DFT results

Ni6 Si2 Tm3 (Im-3m), carbon in an interstitial position by r2SCAN meta-GGA (remark: 4f moments left out) -> binding energy of one added C atom 0.52 eV, volume that one added C atom takes up 0.7 Å³, change of the cell's net moment with one C atom added 0.00 μB
Bi3 Gd1 O6 (Ia-3) by r2SCAN meta-GGA -> theoretical band gap 2.87 eV
Ag2HfO3 (P63/mcm), (11-20) surface by r2SCAN meta-GGA -> surface energy 0.70 J/m²
O6 Pb1 Sn2 (P4_2/mnm) by G0W0 with the Wannier-Mott model (from r2SCAN) (remark: with the binding by the Wannier-Mott model) -> theoretical optical gap by G0W0 and the Bethe-Salpeter equation 1.74 eV, energy of the lowest direct exciton by G0W0 and the Bethe-Salpeter equation 1.74 eV
Se1 Te3 Zn4 (P-43m) by HSE06 with spin-orbit coupling where it matters, at 300 K -> density-of-states mass of the holes in HSE06 0.77 mₑ
Bi2 Mg4 O9(0001) (P-3c1) by r2SCAN meta-GGA -> semilocal ionisation energy 6.09 eV, semilocal electron affinity 4.24 eV
In1 S8 Ti4 (R-3m) by r2SCAN meta-GGA -> formation energy -1.43 eV per atom
Bi1 La1 O4(111) (P2/c) by r2SCAN meta-GGA -> surface energy 0.78 J/m²
Al3 B1 Ca1 O7 (C2) by HSE06 hybrid DFT -> theoretical least direct gap 5.97 eV, density 2.96 g/cm³, energy above competing phases 74 meV/atom
B3 F3 N3 Sb1 (P2_1) by r2SCAN+rVV10 -> magnetic moment 0.00 μB per atom
Sc2CrZrGe4Se12 (C2) by r2SCAN+rVV10 (remark: the magnetic order is undecided) -> largest atomic moment 2.87 μB, magnetisation 0.00 T, size of the spin polarisation at Fermi level 0.00 %, lead of parallel spins over the best other order -2 meV per magnetic atom
Cu2MgSiS4 (Pmn21) by HSE06 hybrid DFT -> theoretical band gap 3.06 eV; vs measured: optical gap = 3.2 eV (at an unstated temperature, by diffuse reflectance)